Simulation summary

Within revPBE+D3(BJ), a sheet of Zn2PBr is found to have a calculated energy band gap of 0.49 eV.
Within DFT-PBEsol, Ge1 Mo1 Si1 [I4mm] is found to have a calculated energy band gap of 0.00 eV.
Within DFT-PBE, InGaPSb [Pmm2] is found to have a calculated energy band gap of 0.00 eV.
Within B3LYP, gallium arsenide is found to have a calculated energy band gap of 1.51 eV. In experiments on GaAs (F-43m), the band gap is 1.35 eV (direct).
A 2D sheet of Bi2 S1 Se2 (bilayer, parallel stacking, Se over S) was studied in PBE+D3(BJ), where its calculated energy band gap equals 0.54 eV.
Within HSE03, a sheet of GeBi2SeTe3 (two layers, parallel, Se over Te) (remark: doubtful: the step to a band edge, which was taken from another method's bands, may not hold here) is found to have a calculated energy band gap of 0.00 eV.
Ni1 Pt1 Si1 [F-43m] was studied in DFT-PBEsol, where its calculated energy band gap equals 0.00 eV. In experiments on Ni1 Pt1 Si1 (P-62m), the band gap is 0 eV (metallic, no gap).
A 2D sheet of titanium diselenide (2L, θ = 180°, Se atop Ti) was studied in PBE+D3(BJ), where its calculated energy band gap equals 0.00 eV.
ceria (CeO2) [Fm-3m] was studied in DFT-PBE, where its calculated energy band gap equals 1.95 eV. As measured, CeO2 (Fm-3m) has a band gap of 3.2 eV (bulk).
Within mBJ, Cd1 S2 Zn1 [P3m1] is found to have a calculated energy band gap of 3.01 eV.
Within PBEsol0, gallium phosphide is found to have a calculated energy band gap of 2.91 eV. Experiment gives it a band gap of 2.27 eV.
Al4 Cu1 Ni1 Rh1 Ru1 [Pm] ((2,2) superlattice) was studied in DFT-PBEsol, where its calculated energy band gap equals 0.00 eV.
A 2D sheet of iridium oxide (2L, parallel orientation, O eclipsing O) was studied in DFT (LDA), where its calculated energy band gap equals 0.00 eV.
Within DFT (LDA), Cd2 S1 Se2 Sn2 Te1 [Pmm2] ((4,4) superlattice) is found to have a calculated energy band gap of 0.00 eV.
A sheet of GaSe was studied in HSEsol, where its calculated energy band gap equals 2.91 eV.
Within DFT-PBE, Ir1 Re3 [I4/mmm] is found to have a calculated energy band gap of 0.00 eV.
2H-WSe2 [P63/mmc] was studied in GFN1-xTB (tight binding), where its calculated energy band gap equals 1.35 eV. In the lab, it shows a band gap of 1.2 eV (2H).
Within DFT-PBEsol, Ag1 K1 O6 Ta2 [P4/mmm] ((2,2) superlattice) is found to have a calculated energy band gap of 1.96 eV.
Janus SnSSe was studied in hybrid DFT (HSE06), where its calculated energy band gap equals 1.45 eV. In the lab, SnSSe (alloy, P-3m1) shows a band gap of 1.59 eV (nanostructure, diffuse reflectance).
Al2 As1 In2 P2 Sb1 [Pmm2] ((1,1) superlattice) was studied in GW (G₀W₀@PBE), where its calculated energy band gap equals 1.03 eV.
Ga4SbAs3 [P3m1] was studied in DFT (r2SCAN), where its calculated energy band gap equals 0.00 eV. Experimentally, GaAs0.75Sb0.25 (alloy, F-43m) has a band gap of 1.08 eV (film, 300 K, photoemission).
GeSi2C3 [P63mc] was studied in DFT-PBE, where its calculated energy band gap equals 1.92 eV.
Within DFT (r2SCAN), Hf2TaNbC2N2 [R3m] (1 + 1 superlattice) is found to have a calculated energy band gap of 0.00 eV.
TaNb5N6 [P-62m] was studied in rSCAN, where its calculated energy band gap equals 0.00 eV.
N2 Pb1 Ti1 [Ima2] was studied in PBEsol0, where its calculated energy band gap equals 3.26 eV.
Within DFT (r2SCAN), PdPtNi2Zn4 [Pmmm] (1 + 1 superlattice) is found to have a calculated energy band gap of 0.00 eV.
Within LDA (VWN), a 2D sheet of molybdenum ditelluride is found to have a calculated energy band gap of 1.13 eV.
Ni1 Ta2 [Fm-3m] was studied in DFT-PBE, where its calculated energy band gap equals 0.00 eV. In the lab, Ni1 Ta2 (C16, I4/mcm) shows a band gap of 0 eV (a metal, no gap).
A 2D sheet of indium monoselenide (bilayer, one layer rotated by 180°, Se at the hollow site) was studied in DFT (LDA), where its calculated energy band gap equals 0.80 eV.
NbMoS4 [Cm] was studied in DFT (r2SCAN), where its calculated energy band gap equals 0.00 eV.
MnFeCo4Ni2 [P3m1] (1 + 1 superlattice) was studied in DFT (r2SCAN), where its calculated energy band gap equals 0.00 eV.
Within PBEsol+D3, a 2D sheet of Bi1 Sb1 Se3 (2L, θ = 180°, Se atop Sb) is found to have a calculated energy band gap of 0.40 eV.